Simulation summary

- MgMo2Si2 (P4/mbm, tetragonal): r2SCAN unit cell dimension a 6.606 Å, c-axis lattice parameter 3.323 Å, crystallographic density Dx 6.238 g/cm^3, nearest-neighbor distance averaged over all atoms 2.493 Å, closest atom–atom distance 2.400 Å
- ThSi2-type YSi2 (I41/amd, tetragonal), substitutional Sr impurity at the Y site, 1-in-10 replacement: PBEsol unit cell dimension a 3.956 Å, c-axis lattice parameter 14.54 Å, average distance from the dopant site to its 12 nearest neighbors 3.113 Å, ΔV_atom/V_atom 1.433 %
- Ti2ZnN (P63/mmc), As substituting for N, 1 in 8: r2SCAN unit cell dimension a 3.063 Å, c-axis lattice parameter 13.41 Å, average distance from the dopant site to its 6 nearest neighbors 2.322 Å, ΔV_atom/V_atom 4.732 %
- Rh4Cu5 (I4/mmm, tetragonal): r2SCAN unit cell dimension a 7.863 Å, c-axis lattice parameter 3.675 Å
- Sr2CrN3 (P-1, triclinic): HSE06 unit cell dimension a 5.722 Å, lattice parameter b 5.937 Å, c-axis lattice parameter 6.624 Å, crystallographic density Dx 4.825 g/cm^3, nearest-neighbor distance averaged over all atoms 2.029 Å, closest atom–atom distance 1.681 Å; vs expt.: a = 5.718, b = 5.954, c = 6.659 Å (single crystal, 173 K, single-crystal X-ray diffraction, on the paper's own axes)
- AgTl2CrCl6 (C2/m), Mg substituting for Tl, 1 in 8: r2SCAN unit cell dimension a 12.08 Å, lattice parameter b 7.038 Å, c-axis lattice parameter 7.391 Å, average distance from the dopant site to its 5 nearest neighbors 2.468 Å, ΔV_atom/V_atom 1.199 %
- ZrCr2Al4 (I4/mmm, tetragonal): r2SCAN unit cell dimension a 6.457 Å, c-axis lattice parameter 4.996 Å
- TaNbN2 (P3m1, trigonal), substitutional Ti impurity at the Nb site (site 4 of 4), 25% Ti substitution: r2SCAN unit cell dimension a 2.956 Å, c-axis lattice parameter 22.17 Å, average distance from the dopant site to its 6 nearest neighbors 2.157 Å, ΔV_atom/V_atom -1.304 %
- Pt4Pd3Ni (C2/m, monoclinic): r2SCAN unit cell dimension a 8.741 Å, lattice parameter b 3.871 Å, c-axis lattice parameter 7.772 Å
- Sr4Ag (R-3m, rhombohedral), substitutional Au impurity at the Ag site, 1-in-7 replacement: PBEsol unit cell dimension a 8.710 Å, c-axis lattice parameter 10.65 Å, average distance from the dopant site to its 6 nearest neighbors 3.040 Å, ΔV_atom/V_atom -0.439 %
- LaRuSn, (001) film, about 10 Å thick (on the ordered crystal's own axes): PBEsol unit cell dimension a 4.803 Å, lattice parameter b 11.68 Å, nearest-neighbor distance averaged over all atoms 2.510 Å, z_max − z_min of the atomic positions 8.142 Å
- 1T-NbSe2 (P-3m1), Ni substituting for Nb, 1 in 9: r²SCAN+rVV10 unit cell dimension a 3.505 Å, c-axis lattice parameter 6.172 Å, average distance from the dopant site to its 6 nearest neighbors 2.412 Å, ΔV_atom/V_atom -0.819 %
- Ti5In2Bi (Fmmm, orthorhombic): r2SCAN unit cell dimension a 5.950 Å, lattice parameter b 5.952 Å, c-axis lattice parameter 16.95 Å, crystallographic density Dx 7.500 g/cm^3, nearest-neighbor distance averaged over all atoms 2.966 Å, average distance from Bi to its 12 nearest neighbors 2.967 Å
- Li2TiTeO6 (R3), Cd substituting for Li (3-fold site), 1 in 8: r2SCAN unit cell dimension a 5.133 Å, c-axis lattice parameter 13.46 Å, average distance from the dopant site to its 3 nearest neighbors 2.129 Å, ΔV_atom/V_atom 3.923 %
- Y5AgZn2 (Fmmm), Lu substituting for Y (15-fold site), 1 in 20: r2SCAN unit cell dimension a 10.42 Å, lattice parameter b 10.42 Å, c-axis lattice parameter 15.28 Å, average distance from the dopant site to its 15 nearest neighbors 3.537 Å, ΔV_atom/V_atom -0.472 %
- YAuOSe (Cmme), H substituting for O, 1 in 8: r2SCAN unit cell dimension a 5.534 Å, lattice parameter b 5.594 Å, c-axis lattice parameter 9.579 Å, average distance from the dopant site to its 4 nearest neighbors 2.343 Å, ΔV_atom/V_atom -1.457 %
- Al8As7Sb (Pmm2, orthorhombic), substitutional Hg impurity at the Al site (site 6 of 6), 1-in-16 replacement: r2SCAN unit cell dimension a 4.066 Å, lattice parameter b 8.075 Å, c-axis lattice parameter 11.64 Å, average distance from the dopant site to its 4 nearest neighbors 2.659 Å, ΔV_atom/V_atom 1.000 %
- chalcopyrite ZnSnAs2 (I-42d, tetragonal): HSE06 unit cell dimension a 5.891 Å, c-axis lattice parameter 11.77 Å; vs expt.: a = 5.851, c = 11.704 Å (chalcopyrite, 298 K)
- TiNi3Si8 (C2/m), Sb substituting for Si (site 2 of 4), 1 in 24: r2SCAN unit cell dimension a 6.504 Å, lattice parameter b 3.756 Å, c-axis lattice parameter 14.15 Å, average distance from the dopant site to its 10 nearest neighbors 2.695 Å, ΔV_atom/V_atom 3.079 %
- InAuAs2 (P-1): PBEsol unit cell dimension a 3.694 Å, lattice parameter b 4.241 Å, c-axis lattice parameter 6.050 Å, crystallographic density Dx 8.886 g/cm^3, nearest-neighbor distance averaged over all atoms 2.586 Å, average distance from Au to its 6 nearest neighbors 2.718 Å
- cubic Zn3N2, substitutional Se impurity at the N site (site 1 of 2), 1-in-16 replacement: r2SCAN unit cell dimension a 9.879 Å, average distance from the dopant site to its 6 nearest neighbors 2.534 Å, ΔV_atom/V_atom 5.105 %
- MAX-phase Ta2GaC, substitutional Pd impurity at the Ta site, 1-in-16 replacement: r2SCAN unit cell dimension a 3.111 Å, c-axis lattice parameter 13.54 Å, average distance from the dopant site to its 3 nearest neighbors 2.440 Å, ΔV_atom/V_atom 0.130 %
- Ag2HgI4 (P-42m), Al substituting for Hg, 1 in 4: r2SCAN unit cell dimension a 6.511 Å, c-axis lattice parameter 6.343 Å, average distance from the dopant site to its 4 nearest neighbors 2.577 Å, ΔV_atom/V_atom -0.076 %
- HfNb2Mo (F-43m, cubic), substitutional Sc impurity at the Hf site, 1-in-8 replacement: r2SCAN unit cell dimension a 6.613 Å, average distance from the dopant site to its 8 nearest neighbors 2.881 Å, ΔV_atom/V_atom -0.003 %
- MgSiO3 post-perovskite (Cmcm), Pt substituting for Si, 16.7% Pt: HSE06 unit cell dimension a 2.741 Å, lattice parameter b 9.158 Å, c-axis lattice parameter 6.740 Å, average distance from the dopant site to its 6 nearest neighbors 1.980 Å, ΔV_atom/V_atom 4.709 %
- DySI (Pmmn, orthorhombic): rVV10 (remark: not the ground state) unit cell dimension a 4.198 Å, lattice parameter b 5.413 Å, c-axis lattice parameter 8.970 Å, crystallographic density Dx 5.237 g/cm^3, nearest-neighbor distance averaged over all atoms 2.850 Å, average interlayer spacing 8.970 Å; vs expt.: DySI (hexagonal): density = 5.23 g/cm³ (X-ray density)
- La5YIn6 (Immm, orthorhombic): r2SCAN unit cell dimension a 5.547 Å, lattice parameter b 7.824 Å, c-axis lattice parameter 16.67 Å, crystallographic density Dx 6.759 g/cm^3, nearest-neighbor distance averaged over all atoms 3.321 Å, closest atom–atom distance 3.261 Å
- CuHf2Bi3 (P-4m2), Zn substituting for Cu, 1 in 4: r2SCAN unit cell dimension a 4.030 Å, c-axis lattice parameter 8.738 Å, average distance from the dopant site to its 8 nearest neighbors 2.964 Å, ΔV_atom/V_atom 0.463 %
- CsLiHgTe2 (I-4m2), Na substituting for Li, 1 in 5: r2SCAN unit cell dimension a 4.693 Å, c-axis lattice parameter 15.80 Å, average distance from the dopant site to its 4 nearest neighbors 3.012 Å, ΔV_atom/V_atom 1.297 %
- IrNi5Zn4 (P4/mmm, tetragonal): r2SCAN unit cell dimension a 2.648 Å, c-axis lattice parameter 16.75 Å, crystallographic density Dx 10.57 g/cm^3, nearest-neighbor distance averaged over all atoms 2.504 Å, closest atom–atom distance 2.488 Å
- NaBa3Ru2O9 (P-3m1, trigonal), substitutional Cs impurity at the Ba site (site 1 of 2), 1-in-6 replacement: r2SCAN unit cell dimension a 5.786 Å, c-axis lattice parameter 7.064 Å, average distance from the dopant site to its 12 nearest neighbors 2.900 Å, ΔV_atom/V_atom 0.958 %
- ScCoSn4 (Fmmm), Rh substituting for Co, 1 in 4: r2SCAN (remark: doubtful: the k-mesh, or the interpolation on it, may be too coarse) unit cell dimension a 9.060 Å, lattice parameter b 9.105 Å